Simulation summary

r²SCAN gives BaSrHfZrO6 (space group P2/m) (at 4 GPa) a cell volume per atom of 14.0 Å³/atom.
PET-OMAD-S (machine-learned potential) predicts that Ge5SiN8 (space group F-43m) has a cell volume per atom of 9.7 Å³/atom.
MACE-MPA-0 (machine-learned potential) predicts that YNi2Si2 (space group I4/mmm) has a cell volume per atom of 15.2 Å³/atom. When it is measured, the volume is 14.97 Å³/atom (diffraction).
SevenNet-0 (machine-learned potential) gives BaHgPb (space group C2/m) a cell volume per atom of 34.9 Å³/atom.